Calculated properties

KBiOCl2 in #63 by DFT-r2SCAN => volume per atom 41.3 A^3/atom
Sr2DyNbO6 in #14 by DFT-r2SCAN => volume per atom 14.1 A^3/atom
KTaN2 in #122 by DFT-HSE06 => volume per atom 18.5 A^3/atom
PbBr6 in #139 by DFT-r2SCAN => volume per atom 36.3 A^3/atom
DyMg4CuAg4 in #99 by DFT-r2SCAN => volume per atom 18.5 A^3/atom
BaMo2N4 in #82 by DFT-r2SCAN => volume per atom 19.9 A^3/atom
rhombohedral cadmium uranate by DFT-r2SCAN => volume per atom 12.6 A^3/atom [lab value: CdUO4 (Cmmm): volume 14.09 Å³/atom (diffraction)]
LiGeBr3 in #161 by DFT-r2SCAN => volume per atom 29.3 A^3/atom
HfTiH3 in #160 by DFT-PBEsol => volume per atom 9.2 A^3/atom
Cu3Cd2Zn in #166 by DFT-r2SCAN => volume per atom 14.7 A^3/atom
cubic perovskite YPd3B by DFT-r2SCAN => volume per atom 15.8 A^3/atom
Li4SrN2 in #141 by DFT-r2SCAN => volume per atom 13.8 A^3/atom
barium manganese arsenide in #139 by r2SCAN+rVV10 => volume per atom 22.9 A^3/atom
CaTaN2 in #194 by DFT-r2SCAN => volume per atom 12.0 A^3/atom
Ag2MgTe2 in #164 by r2SCAN+rVV10 => volume per atom 24.8 A^3/atom
sodium hydroxide in #160 by PBE0 => volume per atom 11.7 A^3/atom [lab value: NaOH (P21/m): volume 10.98 Å³/atom (diffraction)]
InTaS2 in #187 by DFT-r2SCAN => volume per atom 20.9 A^3/atom
PtIrO4 in Cmmm by DFT-r2SCAN => volume per atom 10.8 A^3/atom
Ca4Ga3Te in #63 by DFT-r2SCAN => volume per atom 28.1 A^3/atom
Ca3Au4Zn2Ga5 in Immm by DFT-r2SCAN => volume per atom 19.2 A^3/atom
NiGeSe in #14 by r2SCAN+rVV10 => volume per atom 16.5 A^3/atom
RbHfF5 in #19 by DFT-r2SCAN => volume per atom 17.1 A^3/atom [lab value: RbHfF5 (P21/c): volume 14.90 Å³/atom (diffraction)]
beta-lead monoxide by DFT-r2SCAN => volume per atom 20.5 A^3/atom [lab value: volume 19.08 Å³/atom (diffraction)]
barium hafnium sulfide in #62 by r2SCAN+rVV10 => volume per atom 24.4 A^3/atom
Au2HgTl2Bi in #42 by DFT-PBE => volume per atom 25.8 A^3/atom
Tl2TeS2 in Cmc21 by r2SCAN+rVV10 => volume per atom 28.4 A^3/atom
SrNi2Sb2 in #139 by r2SCAN+rVV10 => volume per atom 20.9 A^3/atom
LaHg2 in P6/mmm by DFT-r2SCAN => volume per atom 26.5 A^3/atom [lab value: volume 25.83 Å³/atom (diffraction)]
LaNi4Al in #187 by DFT-r2SCAN => volume per atom 14.7 A^3/atom
Ti2CF2 in #166 by r2SCAN+rVV10 => volume per atom 11.1 A^3/atom
lead diiodide in #164 by r2SCAN+rVV10 => volume per atom 42.5 A^3/atom [lab value: PbI2 (R-3m): volume 41.84 Å³/atom (diffraction)]
ScCuBe2 in R-3m by DFT-r2SCAN => volume per atom 12.5 A^3/atom